First-principles data

## Ir4Ga4AlB (space group C2/m)
BEEF-vdW results
volume: 15.1 Å³ per atom

## D03 triiron aluminide
HSE06 results
volume: 12.7 Å³ per atom

## Cd3MgBa2Ge4 (space group C222), (001) in-plane biaxial strain of -0.5%
PET-OMAD-S (machine-learned potential) results
remark: without LO-TO splitting
highest zone-center phonon frequency: 237 cm⁻¹

## Pb5SrS6 (space group C2/m), 1.5 GPa
HSE06 results
volume: 26.1 Å³ per atom

## NdIr2 (space group Fd-3m)
PBEsol+SOC results
density of states within about 0.2 eV of the Fermi level: 2.239 states/eV per atom
largest spin moment on one atom: 2.915 μB
largest orbital moment on one atom, in size: 2.036 μB

## NiPtSi2 (space group Pmc21), fixed CoNiSi2 cell
r2SCAN results
resistivity at 300 K: 14.7 μΩ cm

## CsSbS2 (space group R3m)
PBEsol results
hole mass (harmonic mean over directions): 1.383 m_e
shear modulus (Hill average): 22.03 GPa
Young's modulus (Hill average): 56.19 GPa
elastic constant C11: 67.60 GPa
elastic constant C12: 25.78 GPa

## CuRhLa2C (space group P4/mmm)
r2SCAN+D3(BJ)+SOC results
density of states within about 0.2 eV of the Fermi level: 0.402 states/eV per atom

## Cd2Mg2STe3 (space group Pmm2)
PBEsol0+SOC results
computed band gap: 2.40 eV

## Rb3LuBrCl5 (space group P1)
PBEsol results
shear modulus (Hill average): 5.19 GPa
Young's modulus (Hill average): 13.82 GPa
highest zone-centre vibration of the computed cell: 263.5 cm⁻¹
energy of mixing from Rb3LuCl6 and Rb3LuBr6 in the R-3 structure: -1.535 meV/atom
Poisson's ratio (Hill average): 0.331
longitudinal speed of sound in a polycrystal: 2.486 km/s

## In2ScYN4 (space group Pmm2)
GW (G0W0 from HSE06) results
computed smallest direct gap: 2.638 eV

## pyrite-type SiN2
HSE06 results
computed smallest direct gap: 7.360 eV

## AlIn2Sc3N6 (space group P2/m)
r2SCAN results
transverse speed of sound in a polycrystal: 4.906 km/s
elastic Debye temperature: 719.2 K

## La2O3 (space group P42/mcm)
PBEsol results
static dielectric constant: 19.1
experiment: La2O3 (P-3m1): static permittivity = 30 (approximate)

## ordered PbSe0.75Te0.25 (space group R3m)
HSE06 results
volume: 40.4 Å³ per atom

## RaSrPd2O6 (space group P3m1)
TPSSh results
remark: doubtful: it includes the strain energy of another functional's geometry
energy of mixing from RaPdO3 and SrPdO3 in the P63mc structure: 13.27 meV/atom

## MoSnCu6Se4S4 (space group Imm2)
r2SCAN+rVV10 results
mean electron effective mass: 0.16 electron masses

## Y4GaN5 (space group C2/m)
r2SCAN results
formation energy: -1.51 eV per atom

## ordered In0.75Ga0.25As (space group Pmm2)
MACE-MPA-0 (machine-learned potential) results
lowest optical phonon at the zone centre (negative if imaginary): 49.61 cm⁻¹

## Hg3Cd2S3Se2 (space group Imm2), (001) in-plane biaxial strain of -2.4%
PET-OMat-S (machine-learned potential) results
lowest optical phonon at the zone centre (negative if imaginary): 20.68 cm⁻¹

## HfVAl (space group P4/nmm), on the lattice of HfVGa
HSE06 results
computed band gap: 0.00 eV

## ZnGaScO4 (space group R3m), (0001) in-plane biaxial strain of +1.5%
PBEsol results
energy relative to the unstrained cell: 4.431 meV/atom
mean in-plane stress, positive in tension: 4.106 GPa

## TlCsTeSe4 (space group Cm)
MACE-MPA-0 (machine-learned potential) results
bulk modulus: 11 GPa

## HgMg4S2Se3 (space group R3m), sheared by +1.2% between the [11-20] and [0001] axes
LDA results
computed band gap: 0.61 eV

## Al3P2As (space group P3m1), at 3 GPa
r2SCAN results
volume: 20.6 Å³ per atom

## B4P2AsSb (space group Amm2)
GFN1-xTB (tight binding) results
remark: doubtful
mean electron effective mass: 0.34 electron masses

## ZnMgHgS2Se (space group Pm)
HSE06 results
formation energy: -0.89 eV per atom

## Rb3SbSe4 (space group I-43m)
GW (G0W0 from PBE) results
computed band gap: 3.18 eV

## ordered HgBr1.5I0.5 (space group Cm)
r2SCAN+D3(BJ) results
lowest optical phonon at the zone centre (negative if imaginary): 13.84 cm⁻¹

## NiTe2 (space group Pa-3)
HSE06 results
computed band gap: 0.00 eV
experiment: NiTe2 (P-3m1): band gap = 0 eV (a metal, no gap)

## wurtzite ZnO (space group P63mc), +1% uniaxial strain along [1-100]
r2SCAN results
lattice constant a: 3.256 Å
lattice constant c: 5.197 Å
density: 5.707 g/cm³
mean distance to the nearest neighbour: 1.972 Å
shortest distance from Zn to its first shell of neighbours: 1.972 Å
longest distance from Zn to its first shell of neighbours: 1.980 Å
experiment: unstrained ZnO (hexagonal, P63mc): density = 5.66 g/cm³; unstrained ZnO (wurtzite, P63mc): a = 3.249, c = 5.205 Å (synthetic)

## GeSi5C2 (space group R3m)
HSE06 results
volume: 15.0 Å³ per atom